First-principles data

Q: What does HSE06 give for CsLuTe2 in P63/mmc?
A: The lattice parameter along the a axis is 4.474 Å, the lattice parameter c is 17.72 Å, the ρ is 6.085 g/cm³ and the mean distance to the closest neighbouring atom is 3.250 Å.

Q: What does r2SCAN+D3(BJ) give for Y₅HfZn₆ in Immm?
A: The density of electronic states g(E) within roughly 0.4 eV on either side of the Fermi level is 0.739 states/eV per atom.

Q: What does r2SCAN give for D019 Fe₃Ga (-1% equibiaxial strain in (0001))?
A: The net magnetic moment μ is 1.78 μB/atom.

Task: estimate the MACE-MPA-0 (machine-learned potential) result for AlW8 in I4/mmm.
Answer: volume 15.9 A^3/atom

Q: What does r2SCAN give for chalcopyrite AgInTe₂ (pressure: 2 GPa)?
A: The volume is 32.6 A^3/atom.
In experiments on AgInTe2 (I-42d) at ambient pressure, the volume is 33.02 Å³/atom (diffraction).

Q: What does LDA give for Ru₃Te₂ in R32?
A: The volume is 19.2 A^3/atom.

Q: What does PBEsol give for HgBi₂O₄ in C2/m?
A: The enthalpy of formation is -0.96 eV per atom.

Q: What does TM give for C₂HgN₂Se₂ in C2/m (pressure: 0.5 GPa)?
A: The mh* (harmonic average over directions) is 1.076 m_0.

Task: estimate the rVV10 result for C₆H₉InF₃NO in P2₁/c (remark: without LO-TO splitting).
Answer: highest-frequency Γ mode without LO–TO splitting 3449 cm^-1

Task: estimate the SevenNet-l3i5 (machine-learned potential) result for RuCo₂Ni₂Si₁₀ in R3m (under uniaxial strain of +2.4% in the [0001] direction).
Answer: energy difference ΔE with respect to the unstrained lattice 2.143 meV atom⁻¹ and uniaxial normal stress (compression negative) 2.170 GPa

Q: What does r2SCAN give for AgSn₂Te₃ in Immm?
A: The enthalpy of formation is -0.20 eV per atom.

Q: What does AM05 give for Ga₄BP₅ in I4̄m2?
A: The volume is 18.5 A^3/atom.

Task: estimate the r2SCAN result for Mg₄Mo₃WN₈ in Imm2 (-3% equibiaxial strain in (001)).
Answer: electron band mass 0.57 m_0

Task: estimate the PBEsol result for A15 Nb₃Sn (under uniaxial strain of +2.4% in the [001] direction).
Answer: density of electronic states g(E) within roughly 0.2 eV on either side of the Fermi level 1.230 states/eV per atom, energy difference ΔE with respect to the unstrained lattice 1.411 meV atom⁻¹ and uniaxial normal stress (compression negative) 3.306 GPa

Task: estimate the WC result for Pt₂Ge in P6₃/mmc.
Answer: density of electronic states g(E) within roughly 0.2 eV on either side of the Fermi level 0.475 states/eV per atom

Q: What does BEEF-vdW give for U₂N₂Te in I4/mmm (+3.6% shear deformation between [100] and [001])?
A: The net magnetic moment μ is 0.80 μB/atom.

Task: estimate the PET-OMAD-S+D3(BJ) (machine-learned potential) result for Ba₄AsTe₂Br in I4/mmm.
Answer: arithmetic mean of the Voigt and Reuss shear moduli 18.04 GPa, E_VRH 45.66 GPa, C11 90.45 GPa, C12 6.02 GPa, C13 7.60 GPa and C33 70.09 GPa

Q: What does HSE06 give for Ca₆Cd₂N in Fm3̄m (+1% equibiaxial strain in (111))?
A: The density of electronic states g(E) within roughly 0.2 eV on either side of the Fermi level is 0.575 states/eV per atom, the energy difference ΔE with respect to the unstrained lattice is 1.267 meV atom⁻¹ and the mean in-plane normal stress in the tension-positive convention is 0.680 GPa.

Task: estimate the HSE06 result for BeHg₃STe₃ in Amm2.
Answer: calculated energy gap 0.50 eV

Q: What does mBEEF give for pyrite-type SiN₂ (under uniaxial strain of +1.2% in the [001] direction) (remark: doubtful)?
A: The mh* (harmonic average over directions) is 0.708 m_0.

Task: estimate the PBEsol result for Ga₅Al₃As₈ in R3m (+1% axial strain along [112̄0] at fixed cross-section).
Answer: calculated smallest direct gap 0.606 eV

Q: What does PBEsol give for Mg₂SnHg₂S₅ in R3m (pressure: 12 GPa)?
A: The volume is 17.6 A^3/atom.

Task: estimate the DD-RSH-CAM result for Na5NpO6 in C2/m (+2.25% biaxial strain in the (100) plane, other dimensions held).
Answer: calculated smallest direct gap 5.659 eV

Task: estimate the r2SCAN result for NbZrW₂C₄ in Imma (Imma ordering, 62% unlike pairs).
Answer: ρ 11.20 g/cm³, mean distance to the closest neighbouring atom 2.219 Å, lattice parameter along the a axis 6.314 Å, b-axis length 8.933 Å and lattice parameter c 6.310 Å